Compound  Symmetry  System  Theory  Remark  Calculated energy gap [eV]  lab value
CMo<sub>3</sub>N<sub>5</sub>Ta<sub>3</sub>  P2, no. 3  -  OFR2  -  0.00  -
CdHgSeTe(11-20) slab  R3m, no. 160  film thickness 4.5 Å  hybrid DFT (HSE06)  -  2.24  -
Cs3RbK2Sb2  P3m1  (11-20) surface, 6.1 Å film  hybrid DFT (HSE06)  -  0.47  -
CuEuGa<sub>3</sub>(1 0 0) slab  I4mm, no. 107  film thickness 6.3 Å  hybrid DFT (HSE06)  not the ground state  0.00  -
In<sub>5</sub>P<sub>2</sub>Sb<sub>3</sub>(0 1 0) slab  Immm, no. 71  film thickness 11.5 Å  BEEF-vdW  -  0.00  -
LaLiO<sub>2</sub>  P4/nmm, no. 129  -  DD-RSH-CAM  -  3.83  -
Pt<sub>2</sub>S<sub>2</sub>Se<sub>4</sub>Ta  Cm, no. 8  -  HISS  -  0.00  -
PtPdNi2  R3m  (11-20) surface, 4.0 Å film  hybrid DFT (HSE06)  -  0.00  -
O<sub>3</sub>Ru(11-20) slab  P6<sub>3</sub>22, no. 182  film thickness 7.1 Å  HSE12  doubtful  0.32  -
Sr2AuBi  Fm-3m  (110) surface, 5.6 Å film  DFT (PBEsol)  doubtful: the gap is so narrow that the bands may be crossed or inverted  0.14  -
Nb<sub>2</sub>Ti(1 1 0) slab  I4/mmm, no. 139  film thickness 11.5 Å  HSEsol  -  0.00  -
NbO<sub>4</sub>Sc  I4<sub>1</sub>/a, no. 88  -  GW (G0W0 from r2SCAN)  -  5.00  NbO4Sc (monoclinic wolframite-type, P2/c): band gap = 4.8 eV (powder, UV-vis diffuse reflectance)
Ca<sub>2</sub>Rh<sub>2</sub>Sb  C2/c, no. 15  -  DFT (PBEsol)  -  0.00  -
Au<sub>4</sub>NiY<sub>5</sub>(1 0 1) slab  P4/mmm, no. 123  film thickness 6.9 Å  AM05  -  0.00  -
MgRh<sub>5</sub>Zn<sub>4</sub>(1 1 0) slab  P4/mmm, no. 123  film thickness 8.5 Å  DFT (PBEsol)  -  0.00  -
Ti3FeIr2  P4/mmm  (110) surface, 8.2 Å film  DFT (PBEsol)  -  0.00  -